First-principles data

Within DFT (r2SCAN), As substituting for S (site 2 of 3) in a sheet of HfPt2S3Se3 (1 in 9) is found to have an a-axis length of 3.646 Å, a b of 18.21 Å, a geometric thickness (center to center of the outermost atoms) of 3.406 Å, a mean dopant-site bond length (CN = 3) of 2.504 Å and a relative change in area per atom of -0.686 %. Within DFT (r2SCAN), Ni₃Ge₂ (P2/c) is found to have an a-axis length of 3.783 Å, a b of 6.690 Å and a lattice constant c of 4.944 Å. Within DFT (r2SCAN), TaV2 (P63/mmc) is found to have an a-axis length of 5.068 Å and a lattice constant c of 8.043 Å. Within DFT (r2SCAN), a niobium substitutional on zirconium in Zr₂Mg₃ (R3̄m) (1 in 14) is found to have an a-axis length of 3.212 Å, a lattice constant c of 38.73 Å, a mean dopant-site bond length (CN = 12) of 3.146 Å and a relative variation of the volume per atom of -1.071 %. Within DFT (r2SCAN), PbMg₄P₂As₂ (P4/mmm) is found to have an a-axis length of 4.393 Å and a lattice constant c of 11.47 Å. A tin substitutional on bismuth (site 2 of 2) in Bi₂CsBr₇ (P1̄) (1 in 8) was studied in hybrid DFT (HSE06), where its a-axis length equals 7.847 Å, its b equals 9.915 Å, its lattice constant c equals 10.72 Å, its mean dopant-site bond length (CN = 6) equals 2.809 Å and its relative variation of the volume per atom equals -0.657 %. Within DFT (r2SCAN), NaMgSb (P4/nmm) is found to have an a-axis length of 4.642 Å and a lattice constant c of 7.637 Å. In experiments on NaMgSb (P4/nmm), a = 4.653, c = 7.64 Å (diffraction). Sn₄SeTe₃ (Cmmm) was studied in DFT (r2SCAN), where its a-axis length equals 8.883 Å, its b equals 12.57 Å and its lattice constant c equals 4.444 Å.